DFT results

In the lab, In2 S5 Zn2 (R3m) shows a band gap of 2.7 eV (IIIa, 300 K, direct, E perpendicular to c, absorption). At the rev-vdW-DF2 level, In2 S5 Zn2 (R3m) (remark: doubtful: the gap is so narrow that the bands may be crossed or inverted) shows a calculated band gap of 0.0 eV.

According to DFT (PBEsol), the (11-20) face of Al6 Cu3 Ni1 (P3m1) (8.2 Å thick film) has a work function of 4.7 eV.

According to HSE06 hybrid DFT, a Pb-for-As substitution in As3 Ir1 (Im-3) (1 of 24 replaced) has a calculated widest gap near the Fermi level of 0.489 eV and a calculated gap between filled and empty levels of 0.000 eV.

Experiment gives KTaO3 (Pm-3m) a band gap of 3.5 eV (powder, diffuse reflectance). According to HSE06 hybrid DFT, KTaO3 (Pm-3m) has a calculated widest gap near the Fermi level of 3.574 eV and a calculated gap between filled and empty levels of 3.574 eV.

At the DFT (PBEsol) level, the (100) face of Ge2 Mn1 Zr1 (P4/nmm) (11.2 Å thick film) shows a density of states within about 0.2 eV of the Fermi level of 0.557 states/eV per atom and a largest spin moment on one atom of 2.713 μB.

At the r2SCAN meta-GGA level, the (11-20) face of Al1 Zn3 (R-3m) (4.2 Å thick film) shows a mean distance to the nearest neighbour of 2.682 Å, a distance between the film's outermost nuclei of 2.891 Å and a shortest distance between two atoms of 2.678 Å.

According to r2SCAN meta-GGA, Ge substituting for As (site 3 of 4) in In3Al3N2As4 (P3m1) (1 in 12) has a lattice constant a of 3.887 Å, a lattice constant c of 19.27 Å, a mean distance from the doped site to its 4 nearest neighbours of 2.430 Å and a change in volume per atom of 0.029 %.

According to r2SCAN meta-GGA, Sb substituting for Te in KYTe2 (R-3m) (1 in 14) has a substitution energy of 2.6 eV.